DFT results

monoclinic InSb₂S₄Cl [C2/m], freestanding sheet, number of layers: 1 | LDA | calculated direct band gap 1.409 eV [expt.: bulk InSb2S4Cl (C2/m): band gap 1.8 eV (UV-vis diffuse reflectance)]
rhombohedral HgZnSe₂ [R3m] | HSE06 | calculated direct band gap 0.736 eV